Simulation summary

compound	symmetry	case	functional	remark	bulk modulus [GPa]	measured
cubic TiLi2Al	Fm-3m, cubic	-	SevenNet-l3i5 (machine-learned potential)	-	36	-
HgBe3S2Se2	Pmm2	-	PBEsol	-	78	-
HfFe6Si6	P6/mmm	-	PET-OMat-S (machine-learned potential)	not the ground state	179	-
cubic lead titanium oxide	Pm-3m, cubic	at 5 gigapascals	revTPSS	-	213	PbTiO3 (tetragonal perovskite, P4mm) at ambient pressure: bulk modulus = 88 GPa (single crystal, Brillouin light scattering)
rutile MnF2	P42/mnm	-	SevenNet-l3i5 (machine-learned potential)	-	78	bulk modulus = 88.3 GPa (single crystal, Voigt-Reuss-Hill average of measured single-crystal constants)
cubic barium metal	Im-3m, cubic	-	PBEsol	-	9	bulk modulus = 9.3 GPa (quoted experiment)
FeSi-type RuSi	P213	-	LDA	-	238	-
trigonal ordered In0.25Ga0.75Se	P3m1, trigonal	-	rVV10	-	30	-